Calculated properties

| compound | symmetry | case | measured | method | remark | volume [Å³ per atom] |
|---|---|---|---|---|---|---|
| antiperovskite Ca3SnO | Pm-3m | +0.75% uniaxial strain along [111] | unstrained Ca3SnO (Pm-3m): volume = 22.59 Å³/atom (diffraction) | MACE-MPA-0 (machine-learned potential) | - | 23.2 |
| trigonal Ga2B2As3Sb | P3m1, trigonal | - | - | HSE06 | - | 19.2 |
| monoclinic Al5Zn2Ti | C2/m, monoclinic | biaxial ε∥ = -1%, (010) plane | - | MACE-MPA-0 (machine-learned potential) | doubtful | 15.1 |
| EuPd6Bi | Cmmm | - | - | PBEsol | - | 17.0 |
| tetragonal AlPt2Mg | P4/mmm, tetragonal | +1% strain applied along the [001] axis | - | MS0 | - | 14.7 |
| monoclinic Sn4Pd2Ni | Cm, monoclinic | - | - | PBEsol | - | 19.3 |
| rhombohedral Ni2AgIO6 | R3, rhombohedral | - | - | HSE06 | not the ground state | 11.6 |
| rhombohedral Zn2CuBa | R-3m, rhombohedral | - | - | vdW-DF-C09 | - | 22.4 |
| monoclinic Nb2LaKO6 | C2/m, monoclinic | - | - | SevenNet-l3i5+D3(BJ) (machine-learned potential) | - | 18.0 |
| cubic NiScLiSi | F-43m, cubic | - | - | MACE-MPA-0 (machine-learned potential) | - | 13.4 |
| MgLuCu2 | Fm-3m | - | - | WC | - | 17.0 |
| CuAsN2 | I-42d | - | - | PBEsol | - | 11.1 |
| tetragonal RhTa | P4/nmm, tetragonal | - | - | r²SCAN | - | 16.1 |
| rhombohedral Ti | R-3m, rhombohedral | +1.6% strain applied along the [1-100] axis | unstrained Ti (P63/mmc): volume = 17.64 Å³/atom (diffraction) | MEAM (force field) | - | 17.7 |
| BaTiSe3 | P63/mmc | +1% uniaxial strain along [0001] | - | r²SCAN | - | 26.5 |
| trigonal Ag2Cu7 | P-31m, trigonal | - | - | MACE-MPA-0 (machine-learned potential) | - | 13.5 |
| TaSi7C8 | P3m1 | - | - | r²SCAN | - | 10.8 |
| CaIrO3-type Fe2O3 | - | biaxial ε∥ = +2.4%, (010) plane | unstrained Fe2O3 (R-3c): volume = 10.06 Å³/atom (diffraction) | PBEsol | doubtful | 8.8 |
| cubic CoMn2Cr | Fm-3m, cubic | biaxial ε∥ = +1.6%, (110) plane | - | PBEsol | doubtful | 11.4 |
| AlGeTaO6 | P42nm | +2% uniaxial strain along [001] | - | PET-OMat-S+D3(BJ) (machine-learned potential) | - | 10.2 |
| hexagonal InTi4N2S | P-6m2, hexagonal | biaxial ε∥ = -2.4%, (11-20) plane | - | HSE06 | - | 12.6 |
| trigonal Ga2In2PSb3 | P3m1, trigonal | - | - | r²SCAN | - | 29.8 |
| YbNiIn5 | P4/mmm | - | - | MACE-MPA-0 (machine-learned potential) | - | 23.3 |
| cubic Mo3Ti | Fm-3m, cubic | P = 5 GPa | - | optB88-vdW | - | 15.5 |